First-principles data

r²SCAN+U+rVV10 gives ScCrF5 (C2/c) a magnetic moment of 0.00 μB per atom.
r2SCAN gives CoAl2O4 (Fd-3m) a theoretical least direct gap of 2.35 eV. Measurements on CoAl2O4 (Fd-3m) find a band gap of 3.9 eV (powder, nanostructure, diffuse reflectance).
r2SCAN predicts that Mg2C3 (Pnnm) has a bulk modulus of 96 GPa. Experiment gives Mg2C3 (C2/m) a bulk modulus of 103 GPa (powder, X-ray diffraction in a diamond anvil cell).
r2SCAN gives Li3NO4 (Pmn21) a density of 2.37 g/cm³, an energy above competing phases of 52 meV/atom and a cohesive energy of 3.94 eV/atom.
r²SCAN+rVV10 predicts that La3KP2S2 (R-3m) has a magnetic moment of 0.00 μB per atom.
r2SCAN gives CdPtLa (P-62m) a magnetic moment of 0.00 μB per atom.
r2SCAN predicts that CuLuGe (P63mc) has a density of 9.76 g/cm³, an energy above competing phases of -60 meV/atom, a cohesive energy of 4.74 eV/atom and a states at Fermi level of 0.12 per eV per atom.
r2SCAN gives SnSeS (P3m1) a density of 4.88 g/cm³, an energy above competing phases of 14 meV/atom and a cohesive energy of 3.36 eV/atom.
r2SCAN predicts that Cu2Si2O5 (P-1) has a density of 3.28 g/cm³, an energy above competing phases of 97 meV/atom and a cohesive energy of 5.57 eV/atom.
r2SCAN gives LiSiON (Pmn21) a volume of 9.7 Å³ per atom.
r²SCAN+U gives RuFeZnO4 (Imma) a largest atomic moment of 3.96 μB, a magnetisation of 0.92 T, a size of the spin polarisation at Fermi level of 100 % and a lead of parallel spins over the best other order of 6 meV per magnetic atom.
PBE gives Al3CsS5 (P21) a formation energy of -1.18 eV per atom.
r2SCAN predicts that CrFeRhGe (F-43m) has a magnetic moment of 0.00 μB per atom. Experiment gives CrFeRhGe (alloy, Fm-3m) a saturation moment per atom of 0.725 μB (3 K, saturation magnetisation from M-H curve).
PBEsol+DMFT at 600 K with J = 0.3 eV, paramagnetic predicts that NbCoBr6 (P1) (j: 0.3, double counting: following, kelvin: 600) has a paramagnet's gap by DMFT of 1.2 eV, a paramagnet's largest lasting local moment along one axis by DMFT of 1.9 μB and a largest instantaneous local moment along one axis by DMFT of 1.91 μB.
PBE gives α-Al11La3 a formation energy of -0.39 eV per atom. Experimentally, it has a formation enthalpy of -574 kJ/mol (give or take 0.021, by direct calorimetry).
r2SCAN gives V3BN (Cmcm) a formation energy of -1.00 eV per atom.
PBE force theorem, Monte Carlo predicts that MnCoGe (P4/nmm) (transition: Néel) has a Néel temperature by the force theorem of 580 K.
r2SCAN gives PtPdNiFe (Pmmm) a formation energy of -0.21 eV per atom.
r²SCAN+D4 predicts that NbSe2 (P-3m1) has a largest atomic moment of 0.18 μB, a magnetisation of 0.01 T and a size of the spin polarisation at Fermi level of 4 %.
r²SCAN+U predicts that RuMnF7 (P3m1) has a magnetic moment of 0.22 μB per atom.
r2SCAN gives CuAgTl2Te2 (Pmn21) a formation energy of -0.21 eV per atom.
HSE06 predicts that SnKCsI6 (Cm) has a theoretical band gap of 1.15 eV.
r2SCAN predicts that Li4GeO5 (C2/m) has a formation energy of -1.86 eV per atom.
r²SCAN+U gives Ni2CuO3 (C2) a volume of 9.4 Å³ per atom.